compound  symmetry  case  method  result  experiment
hcp Cd  P63/mmc  -1% biaxial strain in the (0001) plane  GGA-PBE  volume 22 Å³ per atom  unstrained Cd (P63/mmc): volume = 21.59 Å³/atom (diffraction)
monoclinic Al₅InSb₄As₂  Cm  -  PBE0@PBE  computed smallest direct gap 1.756 eV  -